Formula & Space group & System & lab value & Functional & Calculated band gap [eV] \\
\hline
Hf$_2$MnIr & Fm-3m & - & - & r²SCAN+rVV10 & 0.0 \\
Ti2HfSb & P4/mmm & on the lattice of Ti2NbSb & - & HSE06 & 0.0 \\
MgZn3Te4 & P-4m2 & - & MgZn3Te4 (alloy, F-43m): band gap = 2.4 eV (UV-vis-NIR transmittance) & evGW@r²SCAN & 2.9 \\
Zn$_6$S$_3$Se$_2$Te & P3m1 & - & - & LDA+SOC & 0.0 \\